DFT results

AlIrO3 (P63/mmc) by DFT (r2SCAN) → average volume per atom 10 A^3/atom
Ti3AuGa2C2 (P63/mmc) by DFT (r2SCAN) → average volume per atom 14 A^3/atom
YB₃O₆ (yttrium metaborate) (P1̄, No. 2) by r2SCAN+rVV10 → average volume per atom 10 A^3/atom
ZrNbGe (P4/nmm, No. 129) by DFT (r2SCAN) → average volume per atom 19 A^3/atom
Zr16Co2As17 (R-3m) by DFT (r2SCAN) → average volume per atom 20 A^3/atom
Dy₃O₄I (P4/mmm, No. 123) by DFT (r2SCAN) → average volume per atom 18 A^3/atom
Cs₂Sr₃Ti₄O₁₁F₂ (Fmm2, No. 42) by r2SCAN+rVV10 → average volume per atom 14 A^3/atom
VO₂Cl (dioxovanadium(V) chloride) (Ima2, No. 46) by r2SCAN+rVV10 → average volume per atom 16 A^3/atom
FeNi₆Si (Fm3̄m, No. 225) by DFT (r2SCAN) → average volume per atom 11 A^3/atom
Na2Ti4O9 (P-3c1) by r2SCAN+rVV10 → average volume per atom 11 A^3/atom
cubic aluminium fluoride by DFT (r2SCAN) → average volume per atom 12 A^3/atom [measured: AlF3 (R-3c): volume = 10.90 Å³/atom (diffraction)]
Ni₅TlGa₂ (I4/mmm, No. 139) by DFT (r2SCAN) → average volume per atom 14 A^3/atom
Zr₃PS₄ (P6₃/mmc, No. 194) by DFT (r2SCAN) → average volume per atom 23 A^3/atom
L10 PdCd by DFT (r2SCAN) → average volume per atom 17 A^3/atom [measured: volume = 16.64 Å³/atom (diffraction)]
NaAgGeS₃ (Cc, No. 9) by r2SCAN+rVV10 → average volume per atom 22 A^3/atom
Sr3TeSe2 (P-3m1) by r2SCAN+rVV10 → average volume per atom 33 A^3/atom
ordered Cs₀.₅Rb₀.₅CO₂ (Pmc2₁, No. 26) by r2SCAN+rVV10 → average volume per atom 17 A^3/atom
Zr4AlBi2N2 (P63/mmc) by DFT (r2SCAN) → average volume per atom 20 A^3/atom
Pt₂In₂O₇ (Fd3̄m, No. 227) by DFT (r2SCAN) → average volume per atom 11 A^3/atom
MoSi₂O₇ (Ima2, No. 46) by r2SCAN+U → average volume per atom 15 A^3/atom
Zr₂N₂Se (I4/mmm, No. 139) by hybrid DFT (HSE06) → average volume per atom 16 A^3/atom
Rh₃GeBi (P6̄m2, No. 187) by r2SCAN+rVV10 → average volume per atom 17 A^3/atom
K₂HF (R3̄m, No. 166) by DFT (r2SCAN) → average volume per atom 20 A^3/atom
NaY₂OF₅ (P3m1, No. 156) by DFT (r2SCAN) → average volume per atom 13 A^3/atom